DFT results

Compound, Space group, Functional, Remark, Result, measured
Hg2SnS4, I-4, hybrid DFT (HSE06), -, calculated least direct gap 1.65 eV, -
SnV2O7, Pa-3, hybrid DFT (HSE06), -, calculated least direct gap 4.28 eV, -
RbTaTeO6, P4122, hybrid DFT (HSE06), -, calculated least direct gap 3.82 eV, -
DyMoO4Br, P-1, hybrid DFT (HSE06), 4f levels left out, calculated least direct gap 3.07 eV; calculated band gap with spin-orbit coupling 2.74 eV, -
BaZn2B3As2N3, "P321, no. 150", hybrid DFT (HSE06), -, calculated least direct gap 1.51 eV; calculated band gap with spin-orbit coupling 1.34 eV, -
Ge3Mo2O12, "P2/m, no. 10", hybrid DFT (HSE06), -, calculated least direct gap 2.61 eV; calculated band gap with spin-orbit coupling 2.61 eV, -
DySbO3, "Pnma, no. 62", hybrid DFT (HSE06), 4f levels left out, calculated least direct gap 3.79 eV; calculated band gap with spin-orbit coupling 3.39 eV, -
CuHg2PCl2, I41/amd, hybrid DFT (HSE06), -, calculated least direct gap 2.42 eV; density 5.35 g/cm³; energy above competing phases 32 meV/atom, -
K8Zn4Ge4O15(O2), "P2_1, no. 4", hybrid DFT (HSE06), -, calculated least direct gap 4.56 eV; calculated band gap with spin-orbit coupling 4.55 eV, -
chalcostibite CuSbS2, -, hybrid DFT (HSE06), -, calculated least direct gap 1.66 eV; calculated band gap with spin-orbit coupling 1.60 eV, "smallest direct gap 1.41 eV (orthorhombic chalcostibite, powder, UV-VIS-NIR diffuse reflectance), band gap 1.5 eV"
CuAlBr4, "Pna2_1, no. 33", hybrid DFT (HSE06), -, calculated least direct gap 4.07 eV, "CuAlBr4 (P-42c): optical gap 4.39 eV (powder, diffuse reflectance onset)"
KBaRhMoO6, "F-43m, no. 216", DFT (r2SCAN), -, calculated least direct gap 0.82 eV, -
NaGeTaO5, "C2/c, no. 15", B3LYP, -, calculated least direct gap 5.50 eV; density 5.52 g/cm³, -
NaReN2, "P6_3/mmc, no. 194", hybrid DFT (HSE06), -, calculated least direct gap 2.62 eV; calculated band gap with spin-orbit coupling 0.66 eV, -
Cs2NaY4CuTa8O28, C2, hybrid DFT (HSE06), -, calculated least direct gap 3.20 eV; calculated band gap with spin-orbit coupling 3.04 eV; density 6.74 g/cm³; energy above competing phases 63 meV/atom, -
Sb2AsSe2, C2/m, hybrid DFT (HSE06), -, calculated least direct gap 0.56 eV; calculated band gap with spin-orbit coupling 0.33 eV, -
ThB2O5, "P3_121, no. 152", hybrid DFT (HSE06), -, calculated least direct gap 6.81 eV, -
GeSi2, "C222_1, no. 20", hybrid DFT (HSE06), -, calculated least direct gap 2.56 eV; calculated band gap with spin-orbit coupling 2.07 eV, -
Sm2MgHfO6, "P2_1/c, no. 14", hybrid DFT (HSE06), 4f levels left out, calculated least direct gap 6.39 eV, -
MgBe2(PO4)2, "R3, no. 146", hybrid DFT (HSE06), -, calculated least direct gap 7.53 eV, -
Na8TiSb4, "Fd-3m, no. 227", r2SCANh, -, calculated least direct gap 1.97 eV; calculated band gap with spin-orbit coupling 1.71 eV; density 3.08 g/cm³, -
InAlS2, "C2/c, no. 15", hybrid DFT (HSE06), -, calculated least direct gap 2.20 eV; calculated band gap with spin-orbit coupling 2.14 eV, -
NaCaReO5, "P4/nmm, no. 129", hybrid DFT (HSE06), -, calculated least direct gap 3.23 eV, -
BaCaMg2Nb2N6, "Pmmn, no. 59", hybrid DFT (HSE06), -, calculated least direct gap 1.83 eV, -